{"compound": "monoclinic CoBa2Se4", "space_group": "P2/m", "method": "r2SCAN+rVV10", "net magnetic moment μ [μ_B/atom]": 0.00}
{"compound": "orthorhombic Ni2LaAsN", "space_group": "Cmcm", "method": "DFT (r2SCAN)", "G [GPa]": 79, "elastic modulus (E) [GPa]": 200}
{"compound": "orthorhombic Mg2SiO4", "space_group": "Fddd", "method": "DFT (r2SCAN)", "cell volume per atom [Å³/atom]": 10.4, "measured": "Mg2SiO4 (Pnma): volume = 10.34 Å³/atom (diffraction)"}
{"compound": "Sr4PS2Cl", "space_group": "I4/mmm", "method": "DFT (r2SCAN)", "cell volume per atom [Å³/atom]": 28.4}
{"compound": "rhombohedral NbTi3C2", "space_group": "R-3m", "method": "DFT (r2SCAN)", "cell volume per atom [Å³/atom]": 13.5}
{"compound": "orthorhombic NiAgF3", "space_group": "Pmn21", "method": "r2SCAN+U", "ρ [g cm⁻³]": 5.87, "energy above the convex hull of competing phases [meV atom⁻¹]": 54}
{"compound": "cubic ScAgCs2I6", "space_group": "Fm-3m", "method": "hybrid DFT (HSE06)", "calculated bandgap [eV]": 3.09}
{"compound": "VFeH", "space_group": "Pmma", "method": "DFT (r2SCAN)", "formation energy from the elements [eV atom⁻¹]": -0.07}